Formula	Symmetry	System	Functional	Result	experimental value
Si3C2Ge	Cm	under biaxial strain of +0.75% in the (001) plane	PBEsol	unit-cell parameter a 17.51 Å; cell parameter along the b axis 3.257 Å; length of lattice vector c 5.888 Å; ρ 3.773 g/cm³; ⟨dNN⟩ 1.977 Å; minimum first-shell coordination distance d_min of C 1.882 Å	-
AlGa3AsSb3	P3m1	under biaxial strain of +1% in the (0001) plane	r²SCAN	unit-cell parameter a 4.297 Å; length of lattice vector c 13.99 Å; ρ 5.019 g/cm³; ⟨dNN⟩ 2.596 Å; minimum first-shell coordination distance d_min of Sb 2.643 Å; longest Sb bond length in the first coordination shell 2.681 Å	-
C10H8N2	P21/c	under 4.5 GPa	HSE06+D3	unit-cell parameter a 3.513 Å; cell parameter along the b axis 8.942 Å; length of lattice vector c 10.67 Å; ρ 1.547 g/cm³; ⟨dNN⟩ 1.158 Å; minimum first-shell coordination distance d_min of N 1.167 Å	C10H8N2 (P21/c): a = 3.975, b = 9.263, c = 11.591 Å (100 K, diffraction, on the paper's own axes)
CoAl3	P63/mmc	uniaxial strain ε = +2.25% along [0001]	r²SCAN	unit-cell parameter a 4.106 Å; length of lattice vector c 7.670 Å; ρ 4.148 g/cm³; ⟨dNN⟩ 2.444 Å; minimum first-shell coordination distance d_min of Al 2.371 Å; longest Al bond length in the first coordination shell 2.712 Å	-
D022 NbPd3	I4/mmm	-1.5% biaxial strain in the (110) plane	r²SCAN	unit-cell parameter a 3.902 Å; length of lattice vector c 7.908 Å; ρ 11.37 g/cm³; ⟨dNN⟩ 2.720 Å; minimum first-shell coordination distance d_min of Nb 2.720 Å; longest Nb bond length in the first coordination shell 2.798 Å	unstrained NbPd3 (I4/mmm): a = 3.87, c = 7.96 Å (diffraction)
Bi3SbSeTe5	R3m	+3% biaxial strain in the (0001) plane	HSE06+D3	unit-cell parameter a 4.434 Å; length of lattice vector c 59.50 Å; ρ 7.208 g/cm³; ⟨dNN⟩ 3.051 Å; minimum first-shell coordination distance d_min of Te 3.023 Å; longest Te bond length in the first coordination shell 3.271 Å	-
YbFe2O4	R-3m	-	PBEsol	unit-cell parameter a 3.454 Å; length of lattice vector c 24.14 Å; mean bond length between the Yb site and its 6 nearest neighbours 2.258 Å	a = 3.45 Å
germanium tetraiodide (GeI4)	I-42m	under 6 GPa	HSE06+D3	unit-cell parameter a 5.439 Å; length of lattice vector c 10.89 Å; ρ 5.979 g/cm³; ⟨dNN⟩ 2.480 Å; average I-site bond length (first coordination sphere) 2.480 Å	GeI4 (cubic, Pa-3) at ambient pressure: density = 4.322 g/cm³ (299 K)
CaMn2P2	I4/mmm	under biaxial strain of -0.5% in the (001) plane	PBEsol	unit-cell parameter a 3.793 Å; length of lattice vector c 9.941 Å; ρ 4.922 g/cm³; ⟨dNN⟩ 2.378 Å; minimum first-shell coordination distance d_min of Ca 2.989 Å; longest Ca bond length in the first coordination shell 3.126 Å	-
Cd3GeS3Te	Amm2	under biaxial strain of -4.5% in the (001) plane	HSE06	unit-cell parameter a 3.977 Å; cell parameter along the b axis 8.990 Å; length of lattice vector c 11.65 Å; ρ 5.050 g/cm³; ⟨dNN⟩ 2.563 Å; minimum first-shell coordination distance d_min of Te 2.763 Å	-
ZnMn2CrO6	R3	-	PBEsol	unit-cell parameter a 4.940 Å; length of lattice vector c 13.53 Å; ρ 5.629 g/cm³; ⟨dNN⟩ 1.920 Å	-
Ni2Cu7Sn3	P3m1	under 10 GPa	r²SCAN	unit-cell parameter a 4.167 Å; length of lattice vector c 10.27 Å; ρ 9.877 g/cm³; ⟨dNN⟩ 2.530 Å; minimum first-shell coordination distance d_min of Sn 2.513 Å; longest Sn bond length in the first coordination shell 3.020 Å	-
CoFe7	Fm-3m	-	r²SCAN	unit-cell parameter a 7.255 Å; ρ 7.826 g/cm³; ⟨dNN⟩ 2.565 Å	-
IrMn	P4/mmm	under biaxial strain of +0.5% in the (001) plane	PBEsol	unit-cell parameter a 2.674 Å; length of lattice vector c 3.565 Å; ρ 16.11 g/cm³; ⟨dNN⟩ 2.598 Å; minimum first-shell coordination distance d_min of Mn 2.598 Å; longest Mn bond length in the first coordination shell 2.674 Å	unstrained IrMn (P4/mmm): a = 2.726, c = 3.643 Å (diffraction)
C17H22B10	P-1	-	r²SCAN+D3(BJ)	unit-cell parameter a 6.774 Å; cell parameter along the b axis 11.66 Å; length of lattice vector c 12.60 Å; ρ 1.254 g/cm³; ⟨dNN⟩ 1.165 Å; minimum first-shell coordination distance d_min of H 1.080 Å	a = 6.971, b = 11.76, c = 12.98 Å (single crystal, 293 K, single-crystal X-ray diffraction, on the paper's own axes)
SrSc2S3O	Cmc21	under biaxial strain of +1.5% in the (001) plane	HSE06	unit-cell parameter a 3.687 Å; cell parameter along the b axis 11.93 Å; length of lattice vector c 12.72 Å; ρ 3.437 g/cm³; ⟨dNN⟩ 2.401 Å; minimum first-shell coordination distance d_min of Sr 2.874 Å	-
Y2NBi	P4/nmm	-	r²SCAN	unit-cell parameter a 4.546 Å; length of lattice vector c 9.061 Å; ρ 7.109 g/cm³; ⟨dNN⟩ 2.503 Å; minimum first-shell coordination distance d_min of N 2.210 Å; longest N bond length in the first coordination shell 2.376 Å	-
Ga3Al5N7P	P3m1	-	r²SCAN	unit-cell parameter a 3.203 Å; length of lattice vector c 21.05 Å; ρ 4.201 g/cm³; ⟨dNN⟩ 1.936 Å; minimum first-shell coordination distance d_min of Ga 1.952 Å; longest Ga bond length in the first coordination shell 2.195 Å	-
Mg2Pd5Ag3Au2	Cm	at 5 GPa	r²SCAN	unit-cell parameter a 11.87 Å; cell parameter along the b axis 4.005 Å; length of lattice vector c 8.790 Å; ρ 11.54 g/cm³; ⟨dNN⟩ 2.756 Å; minimum first-shell coordination distance d_min of Au 2.753 Å	-
C6H16B2Cl4N2	P-1	under biaxial strain of +3% in the (001) plane	HSE06+D3	unit-cell parameter a 6.603 Å; cell parameter along the b axis 7.148 Å; length of lattice vector c 7.723 Å; ρ 1.489 g/cm³; ⟨dNN⟩ 1.248 Å; minimum first-shell coordination distance d_min of C 1.084 Å	-
Co2PtTiGe	Amm2	under 6 GPa	PBEsol	unit-cell parameter a 4.613 Å; cell parameter along the b axis 4.109 Å; length of lattice vector c 7.611 Å; ρ 9.979 g/cm³; ⟨dNN⟩ 2.331 Å; mean bond length between the Ti site and its 7 nearest neighbours 2.610 Å	-
Ti5Ni3Pd3Al	Imm2	under 6 GPa	r²SCAN	unit-cell parameter a 4.082 Å; cell parameter along the b axis 12.00 Å; length of lattice vector c 6.739 Å; ρ 7.662 g/cm³; ⟨dNN⟩ 2.554 Å; minimum first-shell coordination distance d_min of Al 2.496 Å	-
S2As2O9	P21/c	at 1 GPa	r²SCAN+D3(BJ)	unit-cell parameter a 6.628 Å; cell parameter along the b axis 6.491 Å; length of lattice vector c 15.93 Å; ρ 3.474 g/cm³; ⟨dNN⟩ 1.539 Å; minimum first-shell coordination distance d_min of O 1.432 Å	-
Hf5ZrC4N2	C2/m	-	r²SCAN	unit-cell parameter a 16.95 Å; cell parameter along the b axis 3.260 Å; length of lattice vector c 5.647 Å; ρ 11.96 g/cm³; ⟨dNN⟩ 2.277 Å; interaxial angle β in the conventional cell 109.5 °	-